Experiment gives Sb2S3 (Pnma) a band gap of 1.68 eV. At the hybrid DFT (HSE06) level, stibnite diantimony trisulfide (Pnma) shows a calculated bandgap energy of 1.82 eV.
At the GW (G0W0 from HSE06) level, Ca2MgHgS4 (calcium magnesium mercury sulfide) (I-42m) shows a calculated bandgap energy of 3.82 eV.
At the hybrid DFT (HSE06) level, LiBeAsO4 (R3) shows a calculated bandgap energy of 6.41 eV.
As measured, HgGa2Se4 (I-4) has a band gap of 1.93 eV (a direct gap, at an unstated temperature). At the hybrid DFT (HSE06) level, defect chalcopyrite mercury selenogallate (I-4) shows a calculated bandgap energy of 1.86 eV.